Simulation summary

| formula | space group | system | functional | remark | result | expt. |
|---|---|---|---|---|---|---|
| cubic SrB₆ | Pm3̄m, no. 221 | -2.4% uniaxial strain along [110] | DFT (r2SCAN) | - | lowest ω_opt(Γ) (< 0 if imaginary) 158.1 1/cm | - |
| Sc2AlAs3 | P-6m2 | - | PET-OMat-S (machine-learned potential) | - | volume per atom 20 Å3/atom | - |
| orthorhombic ordered Sn₀.₁Ge₀.₉ | Imm2, no. 44 | -0.8% uniaxial strain along [001] | DFT (PBEsol) | - | computed bandgap 0.0 eV | Sn0.1Ge0.9 (alloy, Fd-3m): smallest direct gap 0.53 eV (film, 59 nm, 82 K, photovoltage spectroscopy) |
| hexagonal BeY₂P₂S | P6̄m2, no. 187 | - | SevenNet-0 (machine-learned potential) | - | lowest ω_opt(Γ) (< 0 if imaginary) 30.34 1/cm | - |
| cubic BaSnO₃ | - | - | DFT (PBEsol) | - | volume per atom 15 Å3/atom | volume 13.87 Å³/atom (diffraction) |
| matlockite-type BaFBr | P4/nmm | - | PW91 | - | computed lowest direct bandgap 4.877 eV | band gap 8.3 eV (excitation spectrum threshold) |
| D03-ordered Fe₃Al | - | at 10 GPa | DFT (PBEsol) | - | computed bandgap 0.0 eV | Fe3Al (Fm-3m) at ambient pressure: band gap 0 eV (metallic, no gap) |
| cubic TaSTe | F4̄3m, no. 216 | on the lattice of ReSTe | DFT (r2SCAN) | doubtful | DOS within ~0.4 eV of E_F 0.637 states/eV per atom | - |
| monoclinic Na₅InSe₂S₂ | P2₁, no. 4 | -1% uniaxial strain along [001] | PET-MAD-S 1.6 (machine-learned potential) | - | volume per atom 25 Å3/atom | - |
| orthorhombic In₂SnO₅ | Pnma, no. 62 | - | DFT (PBEsol) | - | ρ 6.295 g/cc; avg. NN distance r_NN 2.023 Å; unit cell dimension a 8.728 Å; cell parameter along the b axis 7.161 Å; c 7.232 Å; In-site bond distance averaged over the first neighbor shell 2.153 Å | - |
| trigonal WSiC₂ | P3m1, no. 156 | P3m1 order with 38% unlike pairs | DFT (PBEsol) | - | formation enthalpy 0.3 eV/atom | - |
| monoclinic Sc₂InAl₃Mg₃O₁₂ | Cm, no. 8 | - | DFT (PBEsol) | - | computed bandgap 3.6 eV | - |
| orthorhombic ordered CsSnBr₁.₅I₁.₅ | Cmmm, no. 65 | - | DFT (PBEsol) | - | first-shell Cs bond distance (max.) 4.907 Å | - |
| Al2AsSb | R3m | - | r2SCAN+rVV10 | - | volume per atom 26 Å3/atom | - |
| trigonal Cu₅FeSe₆ | P3m1, no. 156 | +1.5% biaxial strain in the (0001) plane | PET-OMat-S (machine-learned potential) | - | elastic strain energy 2.881 meV per atom; average in-plane normal stress (+ tensile, − compressive) 1.539 GPa | - |
| orthorhombic ordered Ba₀.₅Sr₀.₅ZrO₃ | Pmm2, no. 25 | -1.5% uniaxial strain along [010], other dimensions held | DFT (PBEsol) | doubtful | directional harmonic mean hole mass ⟨1/m_h*⟩⁻¹ 1.334 mₑ | - |
| Fe2SeTe | P-6m2 | +1.5% uniaxial strain along [1-100] | SevenNet-l3i5 (machine-learned potential) | - | volume per atom 17 Å3/atom | - |
| cubic PbFCl | F4̄3m, no. 216 | - | AM05 | - | average high-frequency dielectric constant 4.056; mean long-wavelength refractive index 2.014; refractive index difference n_e − n_o 0.000 | PbFCl (matlockite, P4/nmm): refractive index 2.1 (at 589 nm) |
| SnGeHfSiO8 | Imm2 | - | RPBE | - | computed bandgap 2.1 eV | - |
| BaSrTi2O6 | P4/mmm | at 3 GPa | PET-MAD-S 1.6 (machine-learned potential) | - | volume per atom 12 Å3/atom | - |
| In5AlPSb5 | Cm | +1% uniaxial strain along [100] | DFT (LDA) | - | volume per atom 31 Å3/atom | - |
| westerveldite (FeAs) | - | - | DFT (PBE) | doubtful: the average over energy may be far from the value at the Fermi level itself, and can even change the other way | DOS within ~0.4 eV of E_F 0.582 states/eV per atom | - |
| alpha-BeSO₄ | - | - | DFT (PBEsol) | doubtful | directional harmonic mean hole mass ⟨1/m_h*⟩⁻¹ 4.732 mₑ | - |
| YMnAl3 | Pnma | - | DFT (PBE) | - | computed k-mesh bandgap (can be wider than the actual bandgap, values under 0.1 eV given as 0) 0.00 eV | - |
| TiSSe | R3m | on the lattice of MoSSe | PBE+D3(BJ) | - | DOS within ~0.2 eV of E_F 0.381 states/eV per atom; ⟨v_F⟩ 1.992 10⁵ m/s | - |
| L12 Ni3Fe | Pm-3m | - | BLYP | doubtful: it includes the strain energy of another functional's geometry | formation enthalpy -0.1 eV/atom | - |
| tetragonal Lu₂CoGa₈ | P4/mmm, no. 123 | - | BLYP | - | computed bandgap 0.0 eV | band gap 0 eV (a metal, no gap) |
| cubic K₃MoBr₆ | Fm3̄m, no. 225 | on the lattice of K3MoCl6 | AM05 | - | net spin moment 0.3 μB/atom | - |
| trigonal ordered In₀.₅Al₀.₅P | P3m1, no. 156 | - | DFT (PBEsol) | - | computed lowest direct bandgap 1.285 eV | In0.5Al0.5P (zincblende random alloy, F-43m): smallest direct gap 2.6 eV (film, low-temperature optical absorption) |
| hexagonal ordered GaSe₀.₅S₀.₅ | P6₃mc, no. 186 | +1.5% biaxial strain in the (0001) plane, other dimensions held | HSE06@PBE | - | computed lowest direct bandgap 1.673 eV | - |
| Pb3HfZr2O9 | P3m1 | +3% biaxial strain in the (0001) plane, other dimensions held | HSE06@PBE | - | computed bandgap 4.1 eV | - |
| alpha-GeTe | R3m | - | optB88-vdW | - | volume per atom 29 Å3/atom | GeTe (Fm-3m): volume 27.16 Å³/atom (diffraction) |